Simulation summary

SrP2 in P21/c, (001) surface, 5.9 Å film | vdW-DF3-opt2 | ionization energy: 3.89 eV
SrCaTe4 in P4/nbm, (100) surface, 6.8 Å film | N12 | ionization energy: 4.92 eV
ZnCd4Se2Te3 in #160, (11-20) surface plane, film thickness 6.6 Å | optPBE-vdW | ionization energy: 5.57 eV
AlIn2NP2 in #44, (010) surface plane, film thickness 9.8 Å | DFT-PBEsol | ionization energy: 4.54 eV
Hf2N2Se in #71, (010) surface plane, film thickness 12.3 Å | DFT-PBEsol | ionization energy: 5.28 eV
MgO in #186, (11-20) surface plane, film thickness 8.1 Å | TM | ionization energy: 5.52 eV; vs expt.: MgO (Fm-3m): ionisation energy = 6.7 eV (MIES)
Cs2AgCl in Cmcm, (001) surface, 4.9 Å film | hybrid DFT (HSE06) | ionization energy: 2.42 eV
α-Rb2Te, (110) surface plane, film thickness 9.4 Å | BEEF-vdW | ionization energy: 3.40 eV; vs expt.: Rb2Te (phase not stated): ionisation energy = 3.7 eV (photoemission threshold)
SnS in I4/m, (100) surface, 11.1 Å film | DFT-PBEsol | ionization energy: 5.17 eV; vs expt.: SnS (Pnma): ionisation energy = 4.71 eV (single crystal, (100) face, XPS valence band edge and secondary electron cutoff)
SbSeCl in P21/m, sheet, 2 layers | rVV10 | ionization energy: 6.09 eV
gamma′-GaSe in #166, 2D form, 2-layer | rev-vdW-DF2 | ionization energy: 5.63 eV; vs expt.: GaSe (P-6m2): ionisation energy = 5.4 eV (ultraviolet photoemission in ultrahigh vacuum)
CsTlTeSe2 in C2/m, (010) surface, 10.7 Å film | PBEsol+D3(BJ) | ionization energy: 3.72 eV
RbHS in #11, (010) surface plane, film thickness 10.1 Å | DFT (r2SCAN) | ionization energy: 4.83 eV
Zn2GaNO2 in Cmc21, (100) surface, 4.8 Å film | DFT (r2SCAN) | ionization energy: 5.55 eV
Bi4In2Ba3 in #12, (010) surface plane, film thickness 7.4 Å | DFT-PBEsol | ionization energy: 3.46 eV
InGaSe2 in P3m1, sheet, 1 layer | HSE06@PBE (remark: doubtful) | ionization energy: 6.25 eV
InScSr in #129, (100) surface plane, film thickness 4.9 Å | rMS-RPBEl | ionization energy: 2.29 eV
OsK2O2Cl4 in #139, (101) surface plane, film thickness 21.7 Å | DFT-PBEsol | ionization energy: 5.89 eV
RbIF, (101)-oriented slab, slab thickness of about 8 Å, surface indexed in the ordered cell | HLE17 | ionization energy: 5.72 eV
SrHOBr in #186, (11-20) surface plane, film thickness 6.2 Å | DFT (r2SCAN) | ionization energy: 6.07 eV
Al2InP3 in #9, (010) surface plane, film thickness 17.8 Å | r²SCAN+D4 | ionization energy: 5.75 eV
VSrO3 in #11, (010) surface plane, film thickness 4.0 Å | HSEsol | ionization energy: 4.53 eV
NbK3Se2Te2 in #42, (110) surface plane, film thickness 8.1 Å | DFT (r2SCAN) | ionization energy: 5.42 eV
Ga2TeSe in P63mc, sheet, 2 layers | rev-vdW-DF2 (remark: doubtful) | ionization energy: 5.67 eV